ScZr4In [Cmmm]; DFT-HSE06; calculated energy gap 0.0 eV
LiMnCl<sub>6</sub> [C2/m]; PBEsol+DMFT; highest long-lived on-site d-electron moment in the paramagnetic (PM) phase 3.164 μB; max. d-shell μ<sub>inst</sub> 3.402 μB
In<sub>3</sub>Al<sub>4</sub>P<sub>7</sub> [R3m], uniaxial strain ε = +2.4% along [1-100]; DFT-PBEsol; average Poisson strain -0.635 %
NbNiCd [F-43m]; DFT-PBEsol; direction-averaged resistivity scaling figure of merit (ρ<sub>0λ</sub>) 8.668 10⁻¹⁶ Ω m²
Cu<sub>2</sub>HgSiS<sub>2</sub>Se<sub>2</sub> [Fmm2]; DFT-r2SCAN (remark: without LO-TO splitting); ω<sub>max</sub>(Γ) 465 cm-1
Ga<sub>7</sub>P<sub>2</sub>Bi<sub>3</sub>Sb<sub>2</sub> [R3m]; DFT-r2SCAN; calculated energy gap 0.0 eV
Pd<sub>5</sub>Au [P4/mmm]; PET-OMat-S (machine-learned potential); bulk modulus B 157 GPa
Pd<sub>5</sub>Ag [P4/mmm]; EAM (force field) (remark: without LO-TO splitting); ω<sub>max</sub>(Γ) 209 cm-1
ScHfSnN [P-6m2]; DFT-PBEsol; bulk resistivity at room temperature 20 uOhm cm
MgTaF<sub>6</sub> [Fm-3m]; PET-OMat-S (machine-learned potential); longitudinal sound speed in the polycrystalline material 5.101 km/s; transverse wave speed c<sub>T</sub> in a polycrystalline solid 2.405 km/s; elastic Debye temperature θ<sub>D</sub> 319.7 K
LaGa3Al [I4mm]; OFR2; cell volume per atom 20 Å^3/atom
MgRh<sub>2</sub>AgB [P4/mmm]; DFT-PBEsol (remark: without LO-TO splitting); ω<sub>max</sub>(Γ) 588 cm-1
TiSiO<sub>4</sub> [I-4m2]; MS-PBEl; ΔH<sub>f</sub> -2.7 eV per atom
YNbO<sub>4</sub> [P2/c], under 7.5 GPa; rev-vdW-DF2; cell volume per atom 12 Å^3/atom; vs measured: YNbO4 (C2/c) at ambient pressure: volume = 12.22 Å³/atom (diffraction)
In<sub>2</sub>AlBP<sub>4</sub> [I-42m]; DFT-r2SCAN; calculated energy gap 1.4 eV
CaCoAuGe<sub>2</sub> [F222]; optB86b-vdW; N(E) within ~0.4 eV of E<sub>F</sub> 0.589 states/eV per atom; spin polarisation of the electronic states near the Fermi level -18.91 %; largest local magnetic moment (spin contribution) 1.131 μB